Calculated properties

ZrTi3Si4 (space group Pmmm) / PET-MAD-S 1.6 (machine-learned potential) / cell volume per atom 15.4 Å3/atom
ordered ZnS0.875Se0.125 (space group P3m1), uniaxial strain ε = +3% along [0001] / Stillinger-Weber (force field) / cell volume per atom 20.4 Å3/atom
Cd2Hg3Se2Te3 (space group Imm2), +3% biaxial strain in the (001) plane / Stillinger-Weber (force field) / cell volume per atom 32.1 Å3/atom
InSc2BN4 (space group Cm), +0.75% biaxial strain in the (010) plane / DFT (PBEsol) / cell volume per atom 12.4 Å3/atom
SbSI (space group Pnma) / MACE-MPA-0+D3(BJ) (machine-learned potential) / cell volume per atom 29.8 Å3/atom [lab value: volume = 29.49 Å³/atom (diffraction)]
AlHf3C2 MAX phase / DFT (PBEsol) / cell volume per atom 15.0 Å3/atom
ZrCdO2Br2 (space group P4mm) / PET-OMAD-S+D3(BJ) (machine-learned potential) / cell volume per atom 17.6 Å3/atom
Si6C5Ge (space group P3m1), external pressure of 4.5 GPa / DFT (PBEsol) / cell volume per atom 11.5 Å3/atom
BAlP2 (space group P3m1) / DFT (PBEsol) / cell volume per atom 15.8 Å3/atom
Tm2NdCo11C4 (space group P6/mmm) / DFT (PBE) / cell volume per atom 11.6 Å3/atom
ordered Hf0.25Ti0.75O2 (space group C2/m), +2.4% isotropic strain within the (001) plane / DFT (PBE) / cell volume per atom 11.4 Å3/atom
V6SiAs (space group Pm-3), uniaxial strain ε = -1% along [001] / PET-OMAD-S (machine-learned potential) / cell volume per atom 12.6 Å3/atom